{"formula": "Ti3Co2Cu", "sg": "No. 123", "case": "-3% biaxial strain in the (001) plane", "xc": "r2SCAN", "unit-cell edge length a [Å]": 2.924, "lattice parameter c [Å]": 9.358, "density ρ [g/cc]": 6.745, "avg. NN distance rNN [Å]": 2.578, "d_min(Co–first shell) [Å]": 2.566, "maximum first-shell bond length around cobalt [Å]": 2.569}
{"formula": "Y3Sb2Te", "sg": "No. 164", "xc": "PBEsol", "unit-cell edge length a [Å]": 4.325, "lattice parameter c [Å]": 10.56, "density ρ [g/cc]": 6.188, "avg. NN distance rNN [Å]": 3.032}
{"formula": "InAl7N5AsP2", "sg": "No. 6", "case": "-2% uniaxial strain along [010]", "xc": "r2SCAN", "unit-cell edge length a [Å]": 6.047, "b [Å]": 3.382, "lattice parameter c [Å]": 11.23, "density ρ [g/cc]": 3.690, "avg. NN distance rNN [Å]": 2.009, "d_min(P–first shell) [Å]": 2.226}
{"formula": "PdRuF6", "sg": "No. 148", "case": "+0.5% biaxial strain in the (0001) plane", "xc": "r2SCAN", "unit-cell edge length a [Å]": 5.056, "lattice parameter c [Å]": 14.12, "density ρ [g/cc]": 5.123, "avg. NN distance rNN [Å]": 1.955, "d_min(Pd–first shell) [Å]": 2.158, "maximum first-shell bond length around palladium [Å]": 2.158}
{"formula": "Si2GeSn", "sg": "No. 8", "xc": "r2SCAN", "unit-cell edge length a [Å]": 14.73, "b [Å]": 4.081, "lattice parameter c [Å]": 6.700, "density ρ [g/cc]": 4.108, "avg. NN distance rNN [Å]": 2.445, "conventional unit cell angle β [°]": 96.30}
{"formula": "K2ZnSe2", "sg": "Ibam", "xc": "HSE06", "unit-cell edge length a [Å]": 6.977, "b [Å]": 13.21, "lattice parameter c [Å]": 6.492, "density ρ [g/cc]": 3.348, "avg. NN distance rNN [Å]": 2.837, "average distance from K to its 8 nearest neighbors [Å]": 3.427, "observed": "a = 6.928 Å (powder XRD, on the paper's own axes)"}
{"formula": "magnesium thioaluminate", "sg": "No. 166", "xc": "r2SCAN+D3(BJ)", "unit-cell edge length a [Å]": 3.672, "lattice parameter c [Å]": 36.53, "density ρ [g/cc]": 2.412, "avg. NN distance rNN [Å]": 2.253}
{"formula": "Zn2SnGeN4", "sg": "I-4", "xc": "r2SCAN", "unit-cell edge length a [Å]": 4.647, "lattice parameter c [Å]": 9.166, "density ρ [g/cc]": 6.346, "avg. NN distance rNN [Å]": 1.938}
{"formula": "CaNi2P4", "sg": "No. 139", "xc": "r2SCAN", "unit-cell edge length a [Å]": 6.630, "lattice parameter c [Å]": 5.203, "density ρ [g/cc]": 4.086, "avg. NN distance rNN [Å]": 2.309}
{"formula": "Sc2AlN3", "sg": "P-3m1", "xc": "PBEsol", "unit-cell edge length a [Å]": 3.078, "lattice parameter c [Å]": 7.485, "density ρ [g/cc]": 4.297, "avg. NN distance rNN [Å]": 2.155}
{"formula": "BaZrP2O8", "sg": "No. 164", "xc": "HSE06", "unit-cell edge length a [Å]": 5.273, "lattice parameter c [Å]": 7.603, "density ρ [g/cc]": 3.795, "avg. NN distance rNN [Å]": 1.691}
{"formula": "α-tin(II) sulfide", "case": "+2% uniaxial strain along [001]", "xc": "r2SCAN", "unit-cell edge length a [Å]": 11.33, "b [Å]": 3.930, "lattice parameter c [Å]": 4.641, "density ρ [g/cc]": 4.844, "avg. NN distance rNN [Å]": 2.634, "d_min(S–first shell) [Å]": 2.634, "observed": "SnS (Pnma): a = 11.188, b = 3.977, c = 4.318 Å (295 K, powder XRD, on the paper's own axes); unstrained SnS (Pnma): density = 5.08 g/cm³ (288 to 298 K)"}
{"formula": "In3Ga3AlSb7", "sg": "R3m", "xc": "r2SCAN", "unit-cell edge length a [Å]": 4.470, "lattice parameter c [Å]": 76.79, "density ρ [g/cc]": 5.372, "avg. NN distance rNN [Å]": 2.704}
{"formula": "α-quartz GeO2", "sg": "P3121", "case": "+3% biaxial strain in the (0001) plane", "xc": "r2SCAN", "unit-cell edge length a [Å]": 5.138, "lattice parameter c [Å]": 5.597, "density ρ [g/cc]": 4.074, "avg. NN distance rNN [Å]": 1.744, "d_min(O–first shell) [Å]": 1.744, "maximum first-shell bond length around oxygen [Å]": 1.748, "observed": "unstrained GeO2 (hexagonal, α-quartz type, P3121): density = 4.228 g/cm³; unstrained GeO2 (trigonal, C8 type, P3121): a = 4.972, c = 5.684 Å"}
{"formula": "MgZn2O3", "sg": "I-4m2", "case": "-1% biaxial strain in the (001) plane", "xc": "r2SCAN", "unit-cell edge length a [Å]": 3.204, "lattice parameter c [Å]": 13.77, "density ρ [g/cc]": 4.771, "avg. NN distance rNN [Å]": 1.966, "d_min(O–first shell) [Å]": 1.958, "maximum first-shell bond length around oxygen [Å]": 1.980}
{"formula": "Ga3PSb2", "sg": "No. 25", "xc": "r2SCAN", "unit-cell edge length a [Å]": 4.177, "b [Å]": 12.55, "lattice parameter c [Å]": 5.888, "density ρ [g/cc]": 5.205, "avg. NN distance rNN [Å]": 2.495}
{"formula": "bismuth triselenide", "sg": "No. 11", "xc": "r2SCAN", "unit-cell edge length a [Å]": 7.390, "b [Å]": 4.162, "lattice parameter c [Å]": 10.38, "density ρ [g/cc]": 6.811, "avg. NN distance rNN [Å]": 2.849, "conventional unit cell angle β [°]": 90.36, "observed": "Bi2Se3 (R-3m): density = 7500 kg/m³, or 7.5 g/cm³"}
{"formula": "Cs3K2AuSb2", "sg": "No. 166", "case": "+1.2% biaxial strain in the (0001) plane", "xc": "r2SCAN", "unit-cell edge length a [Å]": 6.325, "lattice parameter c [Å]": 29.27, "density ρ [g/cc]": 4.507, "avg. NN distance rNN [Å]": 3.326, "d_min(K–first shell) [Å]": 3.598, "maximum first-shell bond length around potassium [Å]": 3.908}
{"formula": "CaSn2Se3", "sg": "Immm", "xc": "r2SCAN", "unit-cell edge length a [Å]": 4.247, "b [Å]": 6.001, "lattice parameter c [Å]": 12.80, "density ρ [g/cc]": 5.235, "avg. NN distance rNN [Å]": 2.989, "d_min(Se–first shell) [Å]": 2.977}
{"formula": "Nb8Ag", "sg": "No. 139", "case": "-1% biaxial strain in the (001) plane", "xc": "r2SCAN", "unit-cell edge length a [Å]": 9.673, "lattice parameter c [Å]": 3.429, "density ρ [g/cc]": 8.811, "avg. NN distance rNN [Å]": 2.826, "d_min(Ag–first shell) [Å]": 2.881, "maximum first-shell bond length around silver [Å]": 3.429}
{"formula": "YbPdCu4", "sg": "No. 216", "xc": "r2SCAN", "unit-cell edge length a [Å]": 6.989, "density ρ [g/cc]": 10.38, "avg. NN distance rNN [Å]": 2.603, "observed": "a = 7.04 Å (polycrystal, X-ray powder diffraction)"}
{"formula": "VPdS2", "sg": "No. 166", "xc": "PBEsol", "unit-cell edge length a [Å]": 3.054, "lattice parameter c [Å]": 22.53, "density ρ [g/cc]": 6.062, "avg. NN distance rNN [Å]": 2.278}
{"formula": "zirconium trisulfide", "sg": "No. 11", "case": "+1.5% uniaxial strain along [100]", "xc": "r2SCAN+D3(BJ)", "unit-cell edge length a [Å]": 5.211, "b [Å]": 3.626, "lattice parameter c [Å]": 8.960, "density ρ [g/cc]": 3.706, "avg. NN distance rNN [Å]": 2.330, "d_min(Zr–first shell) [Å]": 2.600, "observed": "ZrS3 (P21/m): a = 5.12, b = 3.62, c = 8.98 Å (powder X-ray diffraction, on the paper's own axes); unstrained ZrS3 (monoclinic, P21/m): density = 3.66 g/cm³ (298 K)"}
{"formula": "cobalt monoboride", "sg": "No. 62", "case": "-1.5% biaxial strain in the (010) plane", "xc": "r2SCAN", "unit-cell edge length a [Å]": 5.037, "b [Å]": 3.086, "lattice parameter c [Å]": 3.823, "density ρ [g/cc]": 7.794, "avg. NN distance rNN [Å]": 1.943, "d_min(B–first shell) [Å]": 1.850, "observed": "CoB (Pnma): a = 5.243, b = 3.037, c = 3.948 Å (diffraction, on the paper's own axes); unstrained CoB (Pnma): density = 7.25 g/cm³ (single crystal, 291 K, specific gravity)"}